Simulation summary

According to PBEsol, Zn2GeSiN4 (I-4) has a formation enthalpy of -0.6 eV atom⁻¹.
At the PBEsol level, tetragonal Zn₂LaSi₂ (zinc lanthanum silicide) (P4/mmm) shows a DOS near E_F (about ±0.2 eV) of 0.329 states/eV per atom, a direction-averaged Drude plasma frequency of 5.208 eV, a Drude ħω_p (ab-plane component) of 5.226 eV, a Drude ħω_p (c-axis component) of 5.174 eV, a product of resistivity and electron mean free path, averaged over directions of 14.61 10⁻¹⁶ Ω m² and a basal-plane ρλ of 14.28 10⁻¹⁶ Ω m².
According to HISS, tetragonal BaCuSn₂Ge (barium copper tin germanide) (I4mm) has a DOS near E_F (about ±0.4 eV) of 0.206 states/eV per atom, a maximum zone-centre vibrational frequency of the computational cell of 195.2 cm⁻¹ and a formation energy referenced to the I4mm phases of BaCuSn₃ and BaCuGe₃ of 8.699 meV atom⁻¹.
According to DD-r2SCANH, tetragonal Ga₂AlPAs₂ (I4̄m2) (ε_biax = +1.6% in the (001) plane, all other strains zero) has a calculated band-gap energy of 1.9 eV.
According to r2SCAN+rVV10, orthorhombic CaB₂S₄ (Cccm) has an effective mass of electrons of 0.57 m₀.
According to PBEsol, tetragonal Zn₂GeTe₄ (I4̄2m) (uniaxial ε_[100] = +1.5%, ε_⊥ = 0) (remark: without LO-TO splitting) has a highest Γ-point phonon frequency of 219 cm⁻¹.
At the LDA level, tetragonal Rh₂PdAl intermetallic (I4/mmm) shows a DOS near E_F (about ±0.2 eV) of 1.190 states/eV per atom and an average v_F of 2.400 10⁵ m/s.
According to r²SCAN, monoclinic BiSbV₂O₈ (P2) (ε_biax = +3% in the (100) plane) has a distance from vanadium to the furthest atom in its first coordination sphere of 1.753 Å and an out-of-plane strain normal to (100) of 0.845 %.
At the LDA level, cubic NaTaF₆ (sodium tantalum fluoride) (Fm3̄m) (remark: doubtful) shows an effective mass of electrons of 6.02 m₀.
According to r²SCAN, InGa2BAs4 (R3m) (-2.4% biaxial strain in the (0001) plane) (remark: without LO-TO splitting) has a highest Γ-point phonon frequency of 628 cm⁻¹.
At the mTASK level, triclinic AgInCl₃Br (P1) shows a calculated minimum vertical band gap of 4.053 eV.
According to PBEsol, tetragonal Ge₉Si (I4̄) (remark: doubtful: the gap is so narrow that the bands may be inverted) has a hole effective mass m_h* harmonically averaged over directions of 0.038 m₀.
According to LDA, tetragonal Sr₂Ir₂AlSi (strontium iridium aluminum silicide) (P4mm) (ε_biax = -1.5% in the (001) plane) has a DOS near E_F (about ±0.2 eV) of 0.517 states/eV per atom, a strain energy of 6.470 meV atom⁻¹ and an average in-plane normal stress (+ tensile, − compressive) of -2.968 GPa.
According to PBEsol, monoclinic Al₄NP₂As (Cm) has a lowest q = 0 optical phonon frequency ν_opt (minus sign if imaginary) of 88.16 cm⁻¹.
According to optB88-vdW, monoclinic CaOCl (C2/m) has a formation enthalpy of -2.6 eV atom⁻¹.
According to LDA, rhombohedral Sn₅SSe₂Te₂ (R3m) has a formation enthalpy of -0.3 eV atom⁻¹.
At the PBEsol level, orthorhombic ScGa₂AlN₄ (scandium gallium aluminum nitride) (Cmmm) (ε_biax = +3% in the (010) plane, all other strains zero) (remark: doubtful: the gap is so narrow that the bands may be crossed or inverted) shows a calculated band-gap energy of 0.1 eV.
Measurements on unstrained Li2O (Fm-3m) find a volume of 8.23 Å³/atom (diffraction). At the PET-OMAD-S (machine-learned potential) level, anticotunnite Li₂O (-0.8% uniaxial strain parallel to [100]) shows a mean atomic volume of 8 A^3/atom.
At the PBEsol level, cubic SrSnH₆ (strontium tin hydride) (Fm3̄m) shows a mean atomic volume of 19 A^3/atom.
According to vdW-DF2, Pd2PtSn (P4/mmm) (-4.5% biaxial strain in the (001) plane) (remark: without LO-TO splitting) has a highest Γ-point phonon frequency of 184 cm⁻¹.
According to PBEsol, ScSbSe (P4/nmm) has a mean atomic volume of 23 A^3/atom.
At the r2SCAN+SOC level, rhombohedral CuGeSbTe (R3m) shows a DOS near E_F (about ±0.2 eV) of 0.175 states/eV per atom and an average v_F of 4.763 10⁵ m/s.
At the PBEsol level, tetragonal Ti₂ZnGe (titanium zinc germanide) (I4/mmm) shows a bulk modulus B of 133 GPa.
According to HSE06, Cd4SSe2Te (R3m) has a formation enthalpy of -0.7 eV atom⁻¹.